{"formula": "HfMoN2", "sg": "P-6m2", "xc": "PBE", "elastic stiffness coefficient c13 [GPa]": 157.6, "elastic stiffness coefficient c33 [GPa]": 615.7, "elastic stiffness coefficient c44 [GPa]": 175.0, "Poisson's ratio (Hill)": 0.240, "longitudinal sound velocity v_l (polycrystalline) [km s⁻¹]": 6.830, "transverse sound velocity v_t of the polycrystalline aggregate [km s⁻¹]": 3.994}
{"formula": "D022 niobium trialuminide", "xc": "LDA", "wavenumber of the lowest-lying optical phonon at the Brillouin zone centre (negative if imaginary) [1/cm]": 173.0}
{"formula": "KAlF4", "sg": "Cmmm", "xc": "MS2", "remark": "doubtful", "reciprocal of the direction-averaged inverse hole effective mass [m₀]": 2.707}
{"formula": "In4AlGaSe3S3", "sg": "Cm", "case": "at 1.5 GPa", "xc": "PBE+D3(BJ)", "distance from selenium to the furthest atom in its first coordination sphere [Å]": 2.685, "relative volume change [%]": -5.987}
{"formula": "CuGe3Te4", "sg": "Cmmm", "case": "at 6 GPa", "xc": "PBE", "density of electronic states g(E) within roughly 0.2 eV on either side of the Fermi level [states/eV per atom]": 0.365}
{"formula": "Re2O4Cl5", "sg": "P1", "case": "+1.5% (001) biaxial strain, out-of-plane dimension fixed", "xc": "HSE06@PBE", "total magnetic moment per atom [μ_B/atom]": 0.09}
{"formula": "Ba2SnTiO6", "sg": "Fm-3m", "case": "+2% (001) biaxial strain, out-of-plane dimension fixed", "xc": "PBE", "strain energy E_s [meV per atom]": 10.79, "average in-plane normal stress (+ tensile, − compressive) [GPa]": 6.254}
{"formula": "CaCd2ZnO4", "sg": "Pm", "case": "46% unlike-species pairs, Pm ordering", "xc": "PBE", "average volume per atom [Å^3/atom]": 16.0}
{"formula": "cuprite-type silver oxide", "xc": "PET-OMat-S (machine-learned potential)", "remark": "without LO-TO splitting", "highest-frequency Γ mode without LO–TO splitting [1/cm]": 515, "experiment": "highest zone-centre phonon 540 cm⁻¹ (powder, 300 K, far-infrared absorption)"}
{"formula": "MoIrCuAl6", "sg": "I4mm", "xc": "PBE", "density of electronic states g(E) within roughly 0.2 eV on either side of the Fermi level [states/eV per atom]": 0.404}
{"formula": "Cs2Sn2Cl3Br3", "sg": "P-4m2", "case": "+3.6% uniaxial strain along [100], other dimensions held", "xc": "LDA", "strain energy E_s [meV per atom]": 6.235, "σ_uniaxial (tensile > 0) [GPa]": 1.659}
{"formula": "lanthanum lutetium oxide (LaLuO3)", "sg": "P21/m", "xc": "PBE", "calculated E_g^dir [eV]": 4.118, "experiment": "LaLuO3 (perovskite, Pnma): optical gap 5.6 eV"}
{"formula": "titanium orthosilicate (TiSiO4)", "sg": "Cmmm", "case": "(001)-plane biaxial strain: +3%", "xc": "PBEsol", "calculated E_g^dir [eV]": 1.167}
{"formula": "Ta2I", "sg": "C2/m", "xc": "r2SCAN", "density of electronic states g(E) within roughly 0.2 eV on either side of the Fermi level [states/eV per atom]": 0.808, "mean Fermi speed [10⁵ m/s]": 3.901}
{"formula": "ordered Cd0.2Zn0.8S", "sg": "I-4m2", "case": "(110)-plane biaxial strain: +3%", "xc": "PBE", "electron effective mass [m₀]": 0.15}
{"formula": "NbSi3C2Ge2", "sg": "P3m1", "xc": "LDA", "ΔE_f [eV atom⁻¹]": 0.13}
{"formula": "Eu3CoO4", "sg": "Pm-3m", "xc": "r2SCAN", "density of electronic states g(E) within roughly 0.2 eV on either side of the Fermi level [states/eV per atom]": 1.200, "spin polarisation near the Fermi level [%]": 82.59, "max. atomic spin moment m_s [μB]": 6.470}
{"formula": "WMoCo6", "sg": "P-6m2", "case": "at 15 GPa", "xc": "PBE", "unit cell dimension a [Å]": 5.018, "c-axis length [Å]": 4.022, "crystallographic density D_x [g/cm^3]": 11.99, "nearest-neighbor distance averaged over all atoms [Å]": 2.452, "minimum first-shell distance around W [Å]": 2.506, "distance from tungsten to the furthest atom in its first coordination sphere [Å]": 2.509}
{"formula": "SmCrGe3", "sg": "P63/mmc", "xc": "PBE", "unit cell dimension a [Å]": 6.129, "c-axis length [Å]": 5.704}
{"formula": "ordered Mg0.25Zn0.75O", "sg": "Pm", "xc": "PBEsol", "calculated VBM–CBM gap [eV]": 1.17, "experiment": "Mg0.25Zn0.75O (alloy, P63mc): band gap 3.83 eV (film, optical absorption)"}
{"formula": "ordered Hf0.5Zr0.5O2", "sg": "I41/a", "case": "ε_[001] = +0.8%, uniaxial", "xc": "PBE", "remark": "doubtful", "reciprocal of the direction-averaged inverse hole effective mass [m₀]": 1.302}
{"formula": "HfZr2SiO8", "sg": "C2/m", "case": "ε_[100] = -1%, uniaxial", "xc": "PBEsol", "remark": "without LO-TO splitting", "highest-frequency Γ mode without LO–TO splitting [1/cm]": 811}
{"formula": "Pb2TiSnO6", "sg": "Fm-3m", "case": "ε_[110] = +1%, uniaxial", "xc": "LDA", "calculated E_g^dir [eV]": 2.290}
{"formula": "AgYO2", "sg": "P63/mmc", "xc": "PBE", "calculated E_g^dir [eV]": 2.936}
{"formula": "nickel oxide (NiO)", "case": "atomically thin sheet", "xc": "LDA", "total magnetic moment per atom [μ_B/atom]": 0.46}
{"formula": "AlCdInO4", "sg": "R3m", "xc": "PBE", "ΔE_f [eV atom⁻¹]": -1.85}
{"formula": "AgCu2Co2", "sg": "R3m", "xc": "PET-OMat-S (machine-learned potential)", "wavenumber of the lowest-lying optical phonon at the Brillouin zone centre (negative if imaginary) [1/cm]": 54.29}
{"formula": "diamond cubic silicon", "xc": "GFN1-xTB (tight binding)", "average volume per atom [Å^3/atom]": 22.0, "experiment": "volume 20.02 Å³/atom (300 K, diffraction)"}
{"formula": "InGaPAs", "sg": "P3m1", "case": "uniaxial [0001] strain of -3%, laterally clamped", "xc": "PBE", "nearest-neighbor distance averaged over all atoms [Å]": 2.436, "minimum first-shell distance around In [Å]": 2.532, "distance from indium to the furthest atom in its first coordination sphere [Å]": 2.624}
{"formula": "tin nitride (Sn3N4)", "sg": "I-43d", "xc": "PBE", "remark": "doubtful: the gap is so narrow that the bands may be inverted", "electron effective mass [m₀]": 0.13}
{"formula": "ordered Cd0.5Zn0.5O", "sg": "P3m1", "xc": "PBEsol", "unit cell dimension a [Å]": 3.373, "c-axis length [Å]": 5.630, "crystallographic density D_x [g/cm^3]": 6.279, "nearest-neighbor distance averaged over all atoms [Å]": 2.016, "minimum first-shell distance around Zn [Å]": 1.938, "distance from zinc to the furthest atom in its first coordination sphere [Å]": 2.030}
{"formula": "LaLuAl2O6", "sg": "P4/mmm", "xc": "PBE", "wavenumber of the lowest-lying optical phonon at the Brillouin zone centre (negative if imaginary) [1/cm]": -110.8}